r2SCAN gives YMnFeSi2 (No. 119) a largest atomic magnetic moment of 2.98 μ_B, a saturation magnetisation μ_0M_s of 0.00 T, an abs(P(EF)) of 0.00 % and a lowest energy among non-FM spin configurations, referenced to FM of -4 meV per magnetic atom.
r²SCAN+rVV10 gives Sc2NCl2 (No. 166) (remark: the magnetic order is undecided) a largest atomic magnetic moment of 0.09 μ_B, a saturation magnetisation μ_0M_s of 0.06 T, an abs(P(EF)) of 28 % and a lowest energy among non-FM spin configurations, referenced to FM of 2 meV per magnetic atom.
r²SCAN+U predicts that CsCuMo2O8 (No. 147) (remark: the magnetic order is undecided) has a largest atomic magnetic moment of 1.07 μ_B, a saturation magnetisation μ_0M_s of 0.11 T and a lowest energy among non-FM spin configurations, referenced to FM of 0.0 meV per magnetic atom.
r2SCAN predicts that Ru2MnSn (Cmcm) has a largest atomic magnetic moment of 3.62 μ_B, a saturation magnetisation μ_0M_s of 0.00 T, an abs(P(EF)) of 0.00 % and a lowest energy among non-FM spin configurations, referenced to FM of -29 meV per magnetic atom. In the lab, Ru2MnSn (Fm-3m) shows an ordered moment of 3.4 μB (for Mn, 15 K, neutron powder diffraction).
HSEsol gives Ag3In4O8 (No. 166) a largest atomic magnetic moment of 0.17 μ_B and a saturation magnetisation μ_0M_s of 0.05 T.
r²SCAN+U gives LiGdMg2Mo6O16 (No. 156) a largest atomic magnetic moment of 6.85 μ_B, a saturation magnetisation μ_0M_s of 0.00 T and a lowest energy among non-FM spin configurations, referenced to FM of -14 meV per magnetic atom.
HSE06 predicts that Bi12MnGa11O48 (No. 65) (remark: the magnetic order is undecided) has a largest atomic magnetic moment of 2.74 μ_B and a saturation magnetisation μ_0M_s of 0.04 T.
HSE06 gives LiCa5V3O9 (No. 12) (remark: the magnetic order is undecided) a largest atomic magnetic moment of 2.22 μ_B, a saturation magnetisation μ_0M_s of 0.11 T and a lowest energy among non-FM spin configurations, referenced to FM of -77 meV per magnetic atom.
r2SCAN predicts that Ni15CuSb4 (No. 123) (remark: the magnetic order is undecided) has a largest atomic magnetic moment of 0.73 μ_B, a saturation magnetisation μ_0M_s of 0.06 T, an abs(P(EF)) of 10 % and a lowest energy among non-FM spin configurations, referenced to FM of 0.0 meV per magnetic atom.
r2SCAN predicts that Fe3Ru2Si3 (P63/mcm) has a largest atomic magnetic moment of 2.50 μ_B, a saturation magnetisation μ_0M_s of 0.00 T, an abs(P(EF)) of 0.00 % and a lowest energy among non-FM spin configurations, referenced to FM of -35.4 meV per magnetic atom.
r2SCAN predicts that Ta5Cr2C5 (No. 139) has a largest atomic magnetic moment of 1.81 μ_B, a saturation magnetisation μ_0M_s of 0.00 T, an abs(P(EF)) of 0.00 % and a lowest energy among non-FM spin configurations, referenced to FM of -124 meV per magnetic atom.
r2SCAN gives BaCrO3 (No. 62) (remark: the magnetic order is undecided) a largest atomic magnetic moment of 1.52 μ_B, a saturation magnetisation μ_0M_s of 0.29 T and a lowest energy among non-FM spin configurations, referenced to FM of 0.0 meV per magnetic atom.
r2SCAN predicts that Ni2Pd5 (No. 147) has a largest atomic magnetic moment of 1.19 μ_B, a saturation magnetisation μ_0M_s of 0.00 T, an abs(P(EF)) of 0.00 % and a lowest energy among non-FM spin configurations, referenced to FM of -5 meV per magnetic atom.
r2SCAN gives LiReO3 (No. 204) a largest atomic magnetic moment of 0.62 μ_B, a saturation magnetisation μ_0M_s of 0.00 T, an abs(P(EF)) of 0.00 % and a lowest energy among non-FM spin configurations, referenced to FM of -51 meV per magnetic atom.
r2SCAN predicts that Sc6MgIn (No. 225) (remark: the magnetic order is undecided) has a largest atomic magnetic moment of 0.63 μ_B, a saturation magnetisation μ_0M_s of 0.00 T, an abs(P(EF)) of 0.00 % and a lowest energy among non-FM spin configurations, referenced to FM of -1.9 meV per magnetic atom.
r2SCAN predicts that MoGaGe (No. 62) has a largest atomic magnetic moment of 0.33 μ_B, a saturation magnetisation μ_0M_s of 0.12 T, an abs(P(EF)) of 18 % and a lowest energy among non-FM spin configurations, referenced to FM of 4 meV per magnetic atom.
HSE06 predicts that Mn3Ga2O8 (No. 12) has a largest atomic magnetic moment of 3.26 μ_B, a saturation magnetisation μ_0M_s of 0.00 T and a lowest energy among non-FM spin configurations, referenced to FM of -20 meV per magnetic atom.
r2SCAN predicts that LiYMg6 (No. 215) (remark: the magnetic order is undecided) has a largest atomic magnetic moment of 0.23 μ_B, a saturation magnetisation μ_0M_s of 0.04 T, an abs(P(EF)) of 5 % and a lowest energy among non-FM spin configurations, referenced to FM of -1 meV per magnetic atom.
r2SCAN predicts that Mn4AlSnBi3 (No. 8) has a largest atomic magnetic moment of 4.00 μ_B, a saturation magnetisation μ_0M_s of 0.84 T, an abs(P(EF)) of 15 % and a lowest energy among non-FM spin configurations, referenced to FM of 16.6 meV per magnetic atom.
r2SCAN gives FeRh2Zn (No. 139) a largest atomic magnetic moment of 3.41 μ_B, a saturation magnetisation μ_0M_s of 1.00 T, an abs(P(EF)) of 16 % and a lowest energy among non-FM spin configurations, referenced to FM of 67 meV per magnetic atom.
r2SCAN gives Ti6VZn3Al18 (No. 148) (remark: the magnetic order is undecided) a largest atomic magnetic moment of 1.15 μ_B, a saturation magnetisation μ_0M_s of 0.04 T, an abs(P(EF)) of 21 % and a lowest energy among non-FM spin configurations, referenced to FM of 2.5 meV per magnetic atom.
r2SCAN gives ordered Ba0.5Ca0.5 (No. 123) a largest atomic magnetic moment of 0.23 μ_B, a saturation magnetisation μ_0M_s of 0.00 T, an abs(P(EF)) of 0.00 % and a lowest energy among non-FM spin configurations, referenced to FM of -18 meV per magnetic atom.
r2SCAN predicts that Ti2W (No. 164) has a largest atomic magnetic moment of 0.44 μ_B, a saturation magnetisation μ_0M_s of 0.00 T, an abs(P(EF)) of 0.00 % and a lowest energy among non-FM spin configurations, referenced to FM of -10 meV per magnetic atom.
r2SCAN gives Fe2RuAl2Si3 (No. 2) a largest atomic magnetic moment of 0.60 μ_B, a saturation magnetisation μ_0M_s of 0.00 T and a lowest energy among non-FM spin configurations, referenced to FM of -3 meV per magnetic atom.